Calculated properties

Mn2Ge [P63/mmc] (-1% biaxial strain in the (0001) plane) was studied in DFT-HSE06 (remark: doubtful), where its cell volume per atom equals 16.3 A^3/atom.
Within PET-OMat-S+D3(BJ) (machine-learned potential), chalcopyrite ZnGeN2 (+0.5% biaxial strain in the (001) plane) is found to have a cell volume per atom of 11.5 A^3/atom. Experimentally, unstrained ZnGeN2 (Pna21) has a volume of 11.40 Å³/atom (diffraction).
ZrTiAs [I4/mmm] (at 10 GPa) was studied in MACE-MPA-0 (machine-learned potential), where its cell volume per atom equals 16.6 A^3/atom.
RhAl2 [Cmcm] was studied in r²SCAN+SOC, where its cell volume per atom equals 14.0 A^3/atom.
Bi2Se2IBr [Pm] (+1.6% uniaxial strain along [001]) was studied in r²SCAN+D4, where its cell volume per atom equals 34.4 A^3/atom.
Within r²SCAN+rVV10, RhPdZnGa [F-43m] is found to have a cell volume per atom of 13.6 A^3/atom.
Cd2Mg2SeTe3 [R3m] was studied in DFT-HSE06, where its cell volume per atom equals 32.7 A^3/atom.
Ba3Sr3As4P2 [P-62m] was studied in DFT-r2SCAN, where its cell volume per atom equals 32.8 A^3/atom.
NiAs-type TiSe [P63/mmc] was studied in HISS, where its cell volume per atom equals 16.5 A^3/atom. Experiment gives it a volume of 17.06 Å³/atom (diffraction).
CaCuF6 [R-3] (-0.8% biaxial strain in the (0001) plane) was studied in DFT-PBEsol, where its cell volume per atom equals 13.0 A^3/atom.
Within DFT-PBEsol, Ba4ZnCd [Cmmm] (-4.5% biaxial strain in the (001) plane) is found to have a cell volume per atom of 39.3 A^3/atom.
wakefieldite (YVO4) (at 3 GPa) was studied in rev-vdW-DF2, where its cell volume per atom equals 13.1 A^3/atom. Experiment gives YVO4 (I41/amd) at ambient pressure a volume of 13.28 Å³/atom (diffraction).